Computed values

Within PBEsol+U, orthorhombic CdSr$_2$O$_3$ (Immm, no. 71) is found to have a hole mass (harmonic mean over directions) of 1.440 m_e.

Within PBEsol, LuInSe2 (R-3m) is found to have a hole mass (harmonic mean over directions) of 0.176 m_e, a shear modulus (Hill average) of 26.50 GPa, a Young's modulus (Hill average) of 66.28 GPa, an elastic constant C11 of 78.28 GPa and an elastic constant C12 of 20.15 GPa.

orthorhombic ZnMg$_2$PbSeTe$_3$ (Amm2, no. 38) was studied in r2SCAN, where its hole mass (harmonic mean over directions) equals 0.390 m_e.

Within r²SCAN+D3(BJ), triclinic Zr$_2$SnSe$_3$S$_3$ (P1, no. 1) is found to have a hole mass (harmonic mean over directions) of 0.633 m_e.

Within r2SCAN, monoclinic AlInB$_2$N$_4$ (Pm, no. 6) is found to have a hole mass (harmonic mean over directions) of 0.697 m_e.

Within r2SCAN, half-Heusler BiNiY (under 2 GPa pressure) is found to have a hole mass (harmonic mean over directions) of 0.179 m_e. Measurements on BiNiY (F-43m) at ambient pressure find a hole mass of 0.4 m_e (powder, 300 K, density-of-states mass from Seebeck and Hall data).

SrSbS2Cl (C2/m) was studied in r²SCAN+SOC, where its hole mass (harmonic mean over directions) equals 2.372 m_e.

monoclinic RbCs$_3$Fr$_2$H$_6$ (Cm, no. 8) was studied in PBEsol (remark: doubtful), where its hole mass (harmonic mean over directions) equals 0.617 m_e.

tetragonal ZnHgMg$_2$Te$_4$ (I$\bar{4}$2m, no. 121) was studied in r2SCAN, where its hole mass (harmonic mean over directions) equals 0.287 m_e and its highest zone-centre vibration of the computed cell equals 260.7 cm⁻¹.

Within r²SCAN+rVV10, monoclinic Pb$_2$CdI$_6$ (C2/m, no. 12) is found to have a hole mass (harmonic mean over directions) of 0.808 m_e.

Within mTASK, orthorhombic InAsO$_4$ (C222$_1$, no. 20) (remark: doubtful) is found to have a hole mass (harmonic mean over directions) of 4.554 m_e.

tetragonal AgK$_2$RbO$_2$ (I4/mmm, no. 139) was studied in v2-sregTM, where its hole mass (harmonic mean over directions) equals 2.270 m_e.